First-principles data

hybrid DFT (HSE06) run on D022 NbPd3 (No. 139), -1.5% biaxial (110) strain at constant perpendicular cell length finished: computed energy gap = 0.0 eV
r²SCAN+rVV10 run on F6FeMg (No. 148), +2.4% biaxial (0001) strain at constant perpendicular cell length finished: computed energy gap = 0.0 eV
vdW-DF run on Hf3Nb5Ru4 (I4/mmm), -2% uniaxial strain along [001] finished: computed energy gap = 0.0 eV
PBE0 run on Ag2GaSe4Y (No. 82) finished: computed energy gap = 2.9 eV
DFT (r2SCAN) run on chalcopyrite AgGaS2 (I-42d), +3% biaxial strain in the (110) plane (remark: doubtful: two programs disagree under PBEsol) finished: computed energy gap = 1.4 eV; vs expt.: unstrained AgGaS2 (I-42d): band gap = 2.7 eV (77 K, photoluminescence excitation)
rVV10 run on HfS6Sn2 (No. 148), P = 1 GPa finished: computed energy gap = 0.2 eV
HSEsol run on AlCdGaSSe3 (No. 1) finished: computed energy gap = 2.8 eV
hybrid DFT (HSE06) run on RbKAlF5 (Pmmm), +1.5% shear strain between [010] and [100] finished: computed energy gap = 8.5 eV
HSE12s run on WRuCo2 (I-4m2) finished: computed energy gap = 0.0 eV
DD-RSH-CAM run on HfO2 (Pca21), +2% biaxial strain in the (100) plane, other dimensions held finished: computed energy gap = 7.0 eV; vs expt.: unstrained HfO2 (monoclinic, P21/c): band gap = 5.7 eV
MS2 run on HgS2Zn (No. 156) finished: computed energy gap = 0.5 eV
DSH run on CCdN2 (No. 166) finished: computed energy gap = 4.5 eV
hybrid DFT (HSE06) run on Ba2CaAl2As4 (C2/m) finished: computed energy gap = 0.9 eV
WC run on C5Si2Ta2Ti (No. 156) finished: computed energy gap = 0.0 eV
hybrid DFT (HSE06) run on AgNb3O8 (No. 15) finished: computed energy gap = 3.0 eV
hybrid DFT (HSE06) run on BeS3SeZn3 (No. 160) finished: computed energy gap = 3.0 eV
hybrid DFT (HSE06) run on SeTeZn2 (No. 160) finished: computed energy gap = 1.4 eV; vs expt.: ZnSe0.5Te0.5 (alloy, F-43m): band gap = 2.3 eV
PBEsol+SOC run on PdTi2Zr (No. 123) finished: computed energy gap = 0.0 eV
HSE06+D3(BJ) run on Ta2TiSnS8 (P-1) finished: computed energy gap = 0.0 eV
HSEsol+SOC run on AsCd4P2Rb (No. 166) finished: computed energy gap = 0.3 eV
revPBE0 run on Cd4Mg3Se2Te5 (No. 160), keeping the Hg4Mg3Se2Te5 lattice finished: computed energy gap = 2.2 eV
HLE17 run on GaIn3N4 (No. 156) finished: computed energy gap = 0.4 eV
hybrid DFT (HSE06) run on Ca3S4Sn (No. 47), keeping the Ca3GeS4 lattice finished: computed energy gap = 0.4 eV
hybrid DFT (HSE06) run on AgBaRbSe4V (No. 82) (remark: doubtful) finished: computed energy gap = 0.7 eV